Computed values

Crystal  Symmetry  System  Method  Result  expt.
BCl3  P63/m  -  r2SCAN+D4  density 1.88 g/cm³; energy above competing phases -359 meV/atom  BCl3 (hexagonal, P63): density = 1.8 g/cm³ (calculated from unit cell)
Li₇Co₂O₇  P3̄1m  -  DFT-r2SCAN  density 3.22 g/cm³; energy above competing phases 45 meV/atom; cohesive energy 4.32 eV/atom; states at Fermi level 0.42 per eV per atom  -
Li₆Tc₄O₁₇  P1  non-spin-polarized  DFT-r2SCAN  calculated band gap 1.9 eV  -
Ca₂Si₅N₈  Cc  -  DFT-HSE06  calculated least direct gap 4.88 eV; density 3.07 g/cm³; energy above competing phases -53 meV/atom  -
MgSn₂WO₆  R3m  -  r2SCAN+rVV10  energy of formation -2.1 eV/atom  -
MgAl₂S₄  Pc  -  r2SCANh  calculated band gap 5.0 eV  MgAl2S4 (Pnma): optical gap = 4.33 eV (at 13 K, by optical absorption, on a single crystal)
Cs₃Bi  Fm3̄m  -  DFT-HSE06  calculated least direct gap 1.39 eV  -
Si(CN₂)₂  P4̄n2  -  DFT-HSE06  calculated least direct gap 5.88 eV  -
BaAuAl3  I4mm  -  DFT-PBE  energy of formation -0.5 eV/atom  -
FeMoF₆  R3̄  -  r2SCAN+rVV10  largest atomic moment 3.86 μB; magnetisation 0.23 T  -
double perovskite Ba₂LuRuO₆  -  -  DFT-PBE  density 7.42 g/cm³; energy above competing phases -57 meV/atom; cohesive energy 5.80 eV/atom  -
ordered Sr₀.₇₅Ca₀.₂₅B₂O₄  P1  -  G0W0 from r2SCAN  least direct gap by G0W0 from r2SCAN 9.70 eV; excess of the least direct gap over the band gap by G0W0 from r2SCAN 0.00 eV  -
TaW₂Ni₂C₃  I4/mmm  -  DFT-r2SCAN  energy of formation 0.0 eV/atom  -
Ba2CoSbO6  P4mm  -  DFT-HSE06  energy of formation -2.1 eV/atom  -
LiAgVO₄  Imma  -  DFT-r2SCAN  volume 12 Å³/atom  -
CaHfN₂  I4₁/amd  -  DFT-HSE06  energy of formation -1.5 eV/atom  -